First-principles data

MgCdSeTe in P3m1 was studied in PBEsol+D3(BJ), where its theoretical minimum direct band gap equals 0.760 eV.

YSc2N3 (yttrium scandium nitride) in C2/m (+1.5% (001) biaxial strain) was studied in PBE0, where its theoretical minimum direct band gap equals 2.404 eV.

Within HSE06@PBE, Al3PAs2 in Imm2 (-1.5% uniaxial strain along [010], other dimensions held) is found to have a theoretical minimum direct band gap of 2.284 eV.

Within PBEsol, PbGeTi2O6 in P4/mmm (under 20 GPa pressure) is found to have a theoretical minimum direct band gap of 1.692 eV.

Within GW (G0W0@PBE), 1T-hafnium(IV) selenide in P-3m1 (+1.6% (0001) biaxial strain, out-of-plane dimension fixed) is found to have a theoretical minimum direct band gap of 2.197 eV. Experimentally, unstrained HfSe2 (1T, P-3m1) has a smallest direct gap of 2.02 eV (reflectivity).

Within HSE06, Cd5Se2Te3 in I-4m2 (at 4 GPa) is found to have a theoretical minimum direct band gap of 1.496 eV.

Within HSE06@PBE, a two-dimensional (2D) nanosheet of ordered GeSe0.5Te0.5 (+1% in-plane biaxial strain) is found to have a theoretical minimum direct band gap of 1.071 eV.

Ga3P2As in Cc was studied in HSE06@PBE, where its theoretical minimum direct band gap equals 2.184 eV.